DFT results

W3Mo (space group R-3m), (0001) surface, 5.5 Å film
functional: DFT-r2SCAN
vacuum work function: 4.2 eV

In2AlP2As(11-20) slab (space group P3m1), 8.3 Å slab
functional: DFT (LDA)
remark: doubtful: it includes the strain energy of another functional's geometry
surface energy: 0.8 J m-2

smithsonite (ZnCO3) (space group R-3c), neutral C interstitial, 40-atom cell
functional: PBEsol+D3(BJ)
calculated largest gap near E_F: 1.881 eV
calculated ε(lowest unoccupied) − ε(highest occupied): 1.881 eV

CoNi2Cu3 (space group Pmmm), (110) surface, 6.2 Å film
functional: DFT-PBE
vacuum work function: 4.9 eV

rutile GeO2 (space group P42/mnm), (100) surface, 11.1 Å film
functional: HSE06@PBE
VBM depth below vacuum: 9.8 eV

ZnAl3C3(11-20) slab (space group R3m), 8.4 Å slab
functional: DFT-r2SCAN
vacuum work function: 4.9 eV

AlGa2P3 (space group I-4m2), neutral vacancy on the P sublattice (V_P) (next to 4 Ga), 30-atom supercell
functional: DFT-PBEsol
calculated largest gap near E_F: 0.950 eV
calculated ε(lowest unoccupied) − ε(highest occupied): 0.000 eV

PdNiGeSi(010) slab (space group Pmn2_1), 11.4 Å slab
functional: DFT-PBE
vacuum work function: 4.7 eV

Hf2Zr3C2N3 (space group Immm)
functional: DFT-PBEsol
cell parameter a: 3.243 angstrom
b: 4.563 angstrom
unit-cell parameter c: 16.20 angstrom
mass per unit volume: 9.648 g cm⁻³
⟨d_NN⟩: 2.264 angstrom
average bond length from C to its 6 closest atoms: 2.286 angstrom

CdCl2-type nickelous chloride (space group R-3m), (0001) biaxial strain, ε_∥ = -2%
functional: rev-vdW-DF2
cell parameter a: 3.380 angstrom
unit-cell parameter c: 17.20 angstrom
measured: unstrained NiCl2 (R-3m): a = 3.465, c = 17.304 Å (single crystal, single-crystal X-ray diffraction)

ordered Sc0.75Al0.25N (space group R-3m), neutral vacancy on the Sc sublattice (V_Sc) (site 1 of 2), 32-atom supercell
functional: DFT-PBEsol
average outward displacement of the defect's nearest neighbors: 0.115 angstrom
maximum change in position of a host atom: 0.116 angstrom

gallium sesquioxide, (100)-cut slab, film thickness ~12 Å
functional: HSE06@PBE
calculated energy gap: 4.2 eV

PdSn(010) slab (space group Pnma), 5.9 Å slab
functional: DFT-PBEsol
surface energy: 1.2 J m-2

SrLaBi (space group I4/mmm)
functional: DFT-PBE
cell parameter a: 4.894 angstrom
unit-cell parameter c: 18.52 angstrom
mass per unit volume: 6.522 g cm⁻³
⟨d_NN⟩: 3.479 angstrom
shortest nearest-neighbor distance: 3.461 angstrom

BaSr2TiMoO8 (space group R3m)
functional: revPBE
remark: doubtful: it includes the strain energy of another functional's geometry
E_mix (ref. Ba3TiMoO8 and Sr3TiMoO8, both R3m): 7.100 meV/atom

rock-salt HfC (space group Fm-3m)
functional: PET-OMat-S (machine-learned potential)
volume per atom: 13 Å³/atom

P-Ti3AlC
functional: DFT (LDA)
near-Fermi-level density of states (DOS, window half-width ≈ 0.4 eV): 0.701 states/eV per atom

Ge2N2O(010) slab (space group Cmc2_1), 11.6 Å slab
functional: DFT-PBEsol
electron affinity: 4.9 eV

ordered W0.25Mo0.75(110) slab (space group P4/mmm), 9.0 Å slab
functional: DFT-PBE
surface energy: 3.0 J m-2

SnGeTe2 (space group C2/m), (11-20) surface, 4.3 Å film
functional: DFT (LDA)
calculated direct gap E_g,dir: 0.727 eV

alpha-cristobalite silicon(IV) oxide(100) slab (space group P4_12_12), 7.6 Å slab
functional: DFT-HSE06
calculated direct gap E_g,dir: 7.377 eV
measured: bulk SiO2 (P42/mnm): optical gap 8.75 eV (single crystal, 290 K, optical absorption threshold)

NbRu2Al (space group P4/mmm)
functional: DFT-PBE
Debye characteristic temperature from elastic data: 472.5 K

BaPbSn2O6 (space group I-42m)
functional: optB86b-vdW
m_e*: 0.46 mₑ

wurtzite MgO (space group P63mc), (10-10) surface, 5.7 Å film
functional: DFT-r2SCAN
surface energy: 1.5 J m-2
measured: MgO (Fm-3m): mean surface energy 1 J/m² (298 K)